| Crystal | Space group | System | Functional | Result | expt. |
|---|---|---|---|---|---|
| CuHgSBr | Pmma | +1% biaxial strain in the (100) plane | LDA | volume 22.4 Å³/atom | unstrained CuHgSBr (Pmma): volume = 23.77 Å³/atom (diffraction) |
| Pt2Si | P63/mmc | at 6 GPa | PBEsol | density of states within about 0.2 eV of the Fermi level 0.424 states/eV per atom | - |
| TiMo2ReTe8 | Pmm2 | - | r2SCAN | density of states within about 0.4 eV of the Fermi level 0.255 states/eV per atom | - |
| KLaTi2O6 | P4/mmm | on the lattice of KLaHf2O6 | r2SCAN | mean distance to the nearest neighbour 2.210 Å; mean distance from the Ti site to its 6 nearest neighbours 2.062 Å | - |